Calculated properties

1. weberite-type Gd3TaO7 (space group C2221, orthorhombic), fluorine atom occupying an oxygen lattice site (FO) (site 3 of 5), 1 out of 28: DFT-PBEsol lattice constant a 7.491 Å, lattice constant b 10.59 Å, lattice constant c 7.519 Å, mean distance from the doped site to its 4 nearest neighbours 2.443 Å, change in volume per atom 0.133 %
2. K2NaFeO3 (space group Cmme, orthorhombic), sulfur atom occupying an oxygen lattice site (SO) (next to 1 Fe), 1 out of 12: DFT-HSE06 lattice constant a 6.258 Å, lattice constant b 11.13 Å, lattice constant c 6.851 Å, mean distance from the doped site to its nearest neighbour 2.300 Å, change in volume per atom 4.113 %
3. KPO2F2 (space group Pnma, orthorhombic): DFT-HSE06 lattice constant a 8.118 Å, lattice constant b 6.213 Å, lattice constant c 7.832 Å [measured: a = 8.039, b = 6.205, c = 7.635 Å (X-ray diffraction, on the paper's own axes)]
4. Sc3GaAl2N6 (space group P3m1), P substituting for N (site 6 of 6), 1 in 18: DFT-r2SCAN lattice constant a 3.356 Å, lattice constant c 15.91 Å, mean distance from the doped site to its 4 nearest neighbours 2.379 Å, change in volume per atom 3.317 %